First-principles data

Compound & Space group & System & Method & Remark & Result & lab value \\
\hline
SnSiGe$_2$ & Cm & uniaxial [100] strain of -1% & DFT-PBE & - & energy relative to the unstrained cell 0.891 meV/atom; uniaxial stress, positive in tension -1.095 GPa & - \\
YIn2N3 & P-3m1 & - & DFT-r2SCAN & doubtful & hole mass (harmonic mean over directions) 0.642 m_e & - \\
ScGaB$_2$N$_4$ & Amm2 & uniaxial [010] strain of +1% & HSE03 & - & calculated band gap 2.92 eV & - \\
InGa3O6 & Cm & -1% biaxial strain in the (010) plane & DFT-PBEsol & doubtful & hole mass (harmonic mean over directions) 3.024 m_e & - \\
SiC & P-6m2 & - & r²SCAN+D4 & - & volume 8.9 Å³/atom & SiC (R3m): volume = 10.33 Å³/atom (diffraction) \\
Ge$_3$Si & P-3m1 & - & PET-OMAD-S (machine-learned potential) & without LO-TO splitting & top optical phonon 388 cm-1 & - \\
H$_2$FeO$_2$ & - & 2D form, under an in-plane biaxial strain of +1% & DFT-PBEsol & - & largest spin moment on one atom 3.613 μB; energy relative to the unstrained cell 0.305 meV/atom; mean in-plane stress, positive in tension 0.606 N/m & - \\
SnGe2Si5 & P3m1 & +1.6% biaxial strain in the (0001) plane & DFT-r2SCAN & - & density of states within about 0.2 eV of the Fermi level 0.079 states/eV per atom; energy relative to the unstrained cell 6.294 meV/atom; mean in-plane stress, positive in tension 2.839 GPa & - \\